Simulation summary

Crystal	Space group	System	Functional	Remark	E_vac − E_CBM [eV]	expt.
2H-tungsten disulfide	-	two-dimensional structure, 4 monolayers	r2SCAN+rVV10	-	4.12	WS2 (R3m): electron affinity 3.62 eV (film, 1 layer, inverse photoemission with UPS)
ilmenite-type magnesium titanate	-	(11-20) surface, 5.1 Å thick film	GGA-PBEsol	-	3.53	-
monoclinic Al2In2N3As	Cm, no. 8	(010) surface, 3.5 Å thick film	GGA-PBEsol	-	3.52	-
orthorhombic Cd2SiO4 (cadmium orthosilicate)	Pbam, no. 55	(010) surface, 4.9 Å thick film	PBEsol+D3	-	4.40	-
rhombohedral B6P (boron subphosphide)	R-3m, no. 166	(0001) surface, 7.9 Å thick film	PBE+D3(BJ)	-	4.24	-
CuPt-ordered InGaSb2	R3m	(11-20) surface, 9.1 Å film	PBE+D3	-	3.96	-
trigonal SnO2 (tin dioxide)	P3121, no. 152	(0001) surface, 6.3 Å thick film	GGA-PBEsol	-	6.37	SnO2 (P42/mnm): electron affinity 4.8 eV
Bi3SbSeTe5	Cm	(010) surface, 8.6 Å film	GGA-PBEsol	-	4.17	-
trigonal AlGa2AsSb2	P3m1, no. 156	(11-20) surface, 6.5 Å thick film	GGA-PBE	-	4.64	-
trigonal B2NP	P3m1, no. 156	(11-20) surface, 7.2 Å thick film	HSE06@PBE	-	3.41	-
tetragonal SnTiSr2O6	I4/m, no. 87	(100) surface, 8.4 Å thick film	GGA-PBEsol	-	3.72	-
orthorhombic BiSbO4 (bismuth antimonate)	Cmmm, no. 65	(010) surface, 14.9 Å thick film	PBE+D4	-	4.97	-
Al2PAs	R3m	(11-20) surface, 6.0 Å film	LDA	-	5.21	-
In3GaSb4	Cm	(010) surface, 4.6 Å film	GGA-PBE	-	3.82	-
orthorhombic AlOF (aluminum oxyfluoride)	Pmmn, no. 59	two-dimensional structure, layer count 1	r2SCAN+D4	-	1.70	-
Si3H	-	two-dimensional structure	WC	-	3.78	-
CaCd2P2	P-3m1	(11-20) surface, 8.5 Å film	GGA-PBE	-	3.57	-
ZrTiSn2S8	-	sheet	r²SCAN	-	6.30	-
2H-zinc sulfide	-	(11-20) surface, 7.6 Å thick film	GGA-PBE	-	3.43	ZnS (phase not stated): electron affinity 3.8 eV
rhombohedral CdMgS2	R-3m, no. 166	(11-20) surface, 11.4 Å thick film	HSE06@PBE	-	3.99	-
Pt3Se4S2	-	two-dimensional structure	r²SCAN	-	4.48	-
tetragonal BaClBr	P4/nmm, no. 129	(100) surface, 4.9 Å thick film	PBE0@PBE	-	1.57	-
tetragonal HfSiO4 (hafnium silicate)	I41/amd, no. 141	(110) surface, 9.3 Å thick film	HSE06	-	2.98	-
trigonal GeSi3C3Sn	P3m1, no. 156	(11-20) surface, 6.7 Å thick film	LDA	-	4.42	-
cubic aluminum arsenide	-	(110) surface, 8.1 Å thick film	HSE06	-	3.97	AlAs (F-43m): electron affinity 3.5 eV (approximate value)
orthorhombic PbSe (lead selenide)	Cmcm, no. 63	two-dimensional structure, 2 monolayers	GGA-PBE	-	3.35	PbSe (Fm-3m): electron affinity 4.2 eV
cubic potassium hexafluorosilicate	-	(110) surface, 11.4 Å thick film	HSEsol	-	0.97	-
alpha-cristobalite silica	-	(001) surface, 7.0 Å thick film	HSE06@PBE	-	3.97	SiO2 (phase not stated): electron affinity 0.9 eV
orthorhombic Bi2Se3 (bismuth selenide)	Pnma, no. 62	(010) surface, 4.1 Å thick film	LDA	-	4.55	-
alpha-quartz germanium dioxide	-	(0001) surface, 5.7 Å thick film	HSE06@PBE	-	5.51	-
LaGaO3 (lanthanum gallate)	-	slab cut parallel to the (100) plane, approximately 8 Å thick	SCAN	-	3.13	-
trigonal ZrSiC2	P3m1, no. 156	(11-20) surface, 6.6 Å thick film	GGA-PBEsol	doubtful: the cells may differ in a second way, such as a distortion that only some of them made, so their differences needn't come from the stated change	3.06	-